Computed values

| Crystal | Symmetry | System | experimental value | Method | Remark | Calculated VBM–CBM gap [eV] |
|---|---|---|---|---|---|---|
| CuGaS1.792Se0.208 | I-42d | random alloy | - | hybrid DFT (HSE06) | - | 2.05 |
| MgZnSe (Mg content 88.9%) | F-43m | random alloy | - | hybrid DFT (HSE06) | - | 3.49 |
| Ba3Pd20O40 | Cm | - | - | DFT (r2SCAN) | - | 0.00 |
| Mg0.877Zn0.123O | Fm-3m | random alloy | - | hybrid DFT (HSE06) | - | 5.58 |
| Hg0.867Ge0.133Te | F-43m | random alloy | - | hybrid DFT (HSE06) | The cell didn't keep the structure that is given, since its atoms lie 0.42 Å (rms) from their sites and it was strained by 5%, so its values are those of a distorted form | 0.54 |
| BPAs (As content 24.6%) | F-43m | random alloy | - | hybrid DFT (HSE06) | - | 1.91 |
| 3R-MoSe2 | R3m | - | MoSe2 (R3m): optical gap = 1.54 eV (nanostructure, 1 layer, photoluminescence) | r²SCAN+rVV10 | - | 1.00 |
| (Nb0.625Bi0.375)2O5 | C2/c | random alloy | - | hybrid DFT (HSE06) | - | 2.35 |
| Cu0.125Ag0.875AlTe2 | I-42d | random alloy | - | hybrid DFT (HSE06) | - | 2.11 |
| Zn0.867Pd0.133S | F-43m | random alloy | - | hybrid DFT (HSE06) | - | 0.84 |
| GdV0.5Fe0.5O3 | Pnma | random alloy | - | hybrid DFT (HSE06) | - | 2.14 |
| CdMgTe (Cd content 88.6%) | F-43m | random alloy | - | hybrid DFT (HSE06) | - | 1.76 |
| La0.625Y0.375VO3 | P2_1/c | random alloy | - | hybrid DFT (HSE06) | - | 2.57 |
| CuAlTe1.25Se0.75 | I-42d | random alloy | - | hybrid DFT (HSE06) | - | 2.01 |
| Zr0.95Sn0.05O2 | P21/c | random alloy | - | hybrid DFT (HSE06) | - | 5.05 |
| AgZn2AlSe4 | I-42m | - | - | DFT (r2SCAN) | - | 1.66 |